Formula & Space group & Theory & Atomic volume [Å3/atom] & experimental value \\
\hline
lanthanum indium germanide (La$_4$InGe) & P2$_1$/m, no. 11 & DFT (r2SCAN) & 32 & - \\
MoO$_{5}$U & Pcca & r²SCAN+U & 14 & volume = 13.80 Å³/atom (293 K, diffraction) \\
hafnium arsenide (Hf$_2$As) & Pnma, no. 62 & DFT (r2SCAN) & 19 & - \\
rubidium cerium praseodymium selenide (Rb$_3$CePr$_2$Se$_6$) & C2/m, no. 12 & r²SCAN+rVV10 & 33 & - \\
intermetallic ScIr$_3$Al$_2$ & P4/mmm, no. 123 & DFT (r2SCAN) & 14 & - \\
BaSr2CdBr8 & P2/m & r²SCAN+rVV10 & 36 & - \\
Ti4Ga2CO & P-3m1 & DFT (r2SCAN) & 13 & - \\
UP2O6F2 & P-3m1 & r²SCAN+rVV10 & 14 & - \\
SnPO$_4$ & C2/m, no. 12 & DFT (r2SCAN) & 13 & - \\
C$_8$H$_{16}$Cl$_2$N$_2$OPtS & P-1, no. 2 & r²SCAN+rVV10 & 10 & - \\
barium palladium germanide (BaPd$_6$Ge$_4$) & P-6m2, no. 187 & DFT (r2SCAN) & 17 & - \\
Cs2LiNd(BO3)2 & Pbcm & DFT (r2SCAN) & 16 & volume = 15.47 Å³/atom (296 K, diffraction) \\